DFT results

| Crystal | Space group | System | experimental value | Theory | Remark | Magnetic moment [Bohr magnetons per atom] |
|---|---|---|---|---|---|---|
| rutile VO2 | P42/mnm | spins ferromagnetic | - | DFT (PBE) | - | 0.33 |
| MgMnGe | P4/nmm | - | - | WC | - | 0.67 |
| double perovskite Ba2MnWO6 | Fm-3m | - | - | PBE+U | - | 0.00 |
| VPtSe2Te2 | P3m1 | at the lattice parameters of TaPtSe2Te2 | - | DFT-LDA | - | 0.20 |
| Fe5Co3Pt2 | P4/mmm | - | - | DFT-LDA | - | 1.91 |
| FeO2 | Fd-3m | - | - | DFT (PBEsol) | - | 0.67 |
| CrOBr | - | two-dimensional crystal | - | DFT (PBEsol) | - | 1.00 |
| MnFeGe2 | P21 | +0.8% [100] uniaxial strain | - | r2SCAN meta-GGA | - | 1.08 |
| W2RuFe3 | Ama2 | +1% biaxial strain parallel to (010), zero out-of-plane strain | - | DFT (PBEsol) | doubtful | 0.36 |
| CoBr2 | P-3m1 | spin-polarized, FM | - | rev-vdW-DF2 | - | 1.00 |
| BaCr3Mn4O12 | R-3 | - | - | r2SCAN meta-GGA | - | 1.20 |
| CaFe2HfO6 | R32 | pressurized to 6 GPa | - | r2SCAN meta-GGA | - | 0.60 |
| SrMnO3 | C2221 | +3% biaxial strain in the (001) plane, other dimensions held | - | DFT (PBEsol) | not the ground state | 0.60 |
| Co2PtNi | Pmmm | - | - | DFT (PBE) | - | 1.13 |
| Ti3InN4 | Pm-3m | at the lattice parameters of Zr3InN4 | - | DFT (PBE) | - | 0.07 |
| Fe4Ir2PtNi | C2/m | - | - | DFT (PBE) | - | 1.45 |
| AgNiZr2F11 | C2/m | - | - | r2SCAN meta-GGA | - | 0.13 |
| TiTaO4 | I-4m2 | - | - | DFT (PBE) | - | 0.13 |
| IrMn | C2/m | (001)-plane biaxial strain: +1.5% | - | DFT (PBEsol) | - | 0.00 |
| RbFeS2O8 | P-3m1 | - | - | PBE+U | - | 0.00 |
| TiVO4 | P-421m | +1% biaxial strain in the (001) plane | - | LAK | - | 0.17 |
| B20 MnSi | - | - | saturation moment per atom 0.2 μB (magnetization measurement) | HSE06 hybrid DFT | - | 0.50 |
| NdMnO3 | Pm-3m | - | - | r2SCAN+rVV10 | not the ground state | 1.40 |
| CrSb2 | Fdd2 | +3% biaxial strain in the (010) plane | unstrained CrSb2 (I4/mcm): saturation moment per atom 0.4 μB (saturation moment) | r2SCAN meta-GGA | - | 0.00 |
| Cs2TlFeF6 | Fm-3m | strained +2.25% in shear between [110] and [001] | - | DFT (PBE) | - | 0.50 |
| B2 SiCo | - | - | - | DFT-LDA | - | 0.08 |
| RuAg | Cmmm | - | - | revPBE | - | 0.37 |
| Ba2CuB2O6 | R-3m | pressurized to 12 GPa | - | PW91 | - | 0.09 |
| HfMnGe | P-62m | +0.75% [0001] uniaxial strain | - | r2SCAN meta-GGA | - | 0.89 |
| HfTiNbVN4 | P2/m | - | - | r2SCAN meta-GGA | doubtful | 0.14 |
| SmNiFeSn2 | I-4m2 | - | - | DFT (PBEsol) | - | 1.60 |
| Fe7Pt8Ni | Cmmm | - | - | LDA (VWN) | - | 1.43 |